## V3Fe2Cd6Al2 (I-43m)
DFT (PBE) results
E_f: 0.16 eV atom⁻¹

## TaW3 (Ama2)
PET-MAD-S 1.6 (machine-learned potential) results
E_f: 0.04 eV atom⁻¹

## matlockite-type CaFI (P4/nmm)
PET-MAD-S 1.6 (machine-learned potential) results
E_f: -3.16 eV atom⁻¹

## Sr3SnI8 (P3m1)
DFT (r2SCAN) results
remark: doubtful: it includes the strain energy of another functional's geometry
E_f: -1.75 eV atom⁻¹

## Pt2Co2SiSn3 (Pm)
DFT (PBEsol) results
E_f: -0.38 eV atom⁻¹

## In4Ga4Sb3As5 (P3m1)
SCAN results
remark: doubtful: it includes the strain energy of another functional's geometry
E_f: -0.22 eV atom⁻¹

## Pb2ZnSTe2 (P3m1)
PET-OMat-S (machine-learned potential) results
E_f: -0.32 eV atom⁻¹

## MoTiN2 (R-3m)
DFT (PBE) results
E_f: -1.19 eV atom⁻¹

## GaAl (R-3m)
PBE+D3(BJ) results
E_f: 0.03 eV atom⁻¹

## Rh2Au2CSe (P4mm)
vdW-DF-cx results
remark: doubtful: it includes the strain energy of another functional's geometry
E_f: 0.73 eV atom⁻¹

## In2PAs (P3m1), P3m1 chemical order, 17% hetero-pairs
PET-MAD-S 1.6+D3(BJ) (machine-learned potential) results
E_f: -0.36 eV atom⁻¹

## Cs5Sr2Bi3 (I4/mmm)
DFT (PBEsol) results
E_f: -0.55 eV atom⁻¹

## cubic Rb3Bi (Fm-3m)
AM05 results
remark: doubtful: it includes the strain energy of another functional's geometry
E_f: -0.28 eV atom⁻¹

## WReS6 (P4/m)
DFT (PBE) results
remark: doubtful: it includes the strain energy of another functional's geometry
E_f: -0.13 eV atom⁻¹

## Sn3ZnO4 (P4mm)
r2SCAN+rVV10 results
E_f: -1.36 eV atom⁻¹

## ScGe2BiO6 (Amm2)
DFT (PBEsol) results
E_f: -1.58 eV atom⁻¹

## TaP (P6_3mc)
PET-MAD-S 1.6 (machine-learned potential) results
remark: doubtful: it relaxed to a cell whose proportions differ from the given one's by over 8%
E_f: -0.13 eV atom⁻¹

## Pb2ZrTiO6 (Amm2)
MACE-MPA-0 (machine-learned potential) results
remark: doubtful: it relaxed to a cell whose proportions differ from the given one's by over 8%
E_f: -2.52 eV atom⁻¹

## Ag2TaNbO6 (R-3)
DFT (r2SCAN) results
remark: doubtful: it includes the strain energy of another functional's geometry
E_f: -2.18 eV atom⁻¹

## InGaAsSb (P3m1)
SevenNet-l3i5 (machine-learned potential) results
E_f: -0.14 eV atom⁻¹

## B1 FeO, relaxed from R-3m
DFT (r2SCAN) results
remark: doubtful: it includes the strain energy of another functional's geometry
E_f: -1.26 eV atom⁻¹
measured: formation enthalpy = -272 kJ/mol (wüstite, 298.15 K, actual composition about Fe0.95O)

## Pt2Bi3As (P2_1)
DFT (PBEsol) results
E_f: -0.26 eV atom⁻¹

## Cd6SeTe5 (P2/m)
DFT (PBEsol) results
E_f: -0.28 eV atom⁻¹

## Mg6CdZnO8 (Cmmm)
revPBE+D3 results
E_f: -2.33 eV atom⁻¹

## SnReSe2Te2 (Pm)
rev-vdW-DF2 results
E_f: -0.07 eV atom⁻¹

## SnSi11 (Cm)
DFT (PBE) results
E_f: 0.05 eV atom⁻¹

## TaNb2C3 (C2/c)
DFT (PBE) results
E_f: -0.63 eV atom⁻¹

## tetragonal ZnP2
DFT (PBEsol) results
E_f: -0.24 eV atom⁻¹
measured: formation enthalpy = -101.7 kJ/mol, or -0.3513 eV/atom (tetragonal, 298 K)

## ScAlN2 (C2/m)
DFT-LDA results
remark: doubtful: it includes the strain energy of another functional's geometry
E_f: -1.90 eV atom⁻¹

## ZrRuC (P-62m)
PET-OMat-S (machine-learned potential) results
E_f: -0.31 eV atom⁻¹

## ZrTe2 (Pa-3)
DFT (PBE) results
remark: doubtful: it includes the strain energy of another functional's geometry
E_f: -0.59 eV atom⁻¹
measured: ZrTe2 (P-3m1): formation enthalpy = -294.1 kJ/mol, or -1.016 eV/atom (powder, 298.15 K, fluorine combustion calorimetry)

## Mo3SnS8 (Imm2)
r2SCAN+D3(BJ)-ATM results
E_f: -0.71 eV atom⁻¹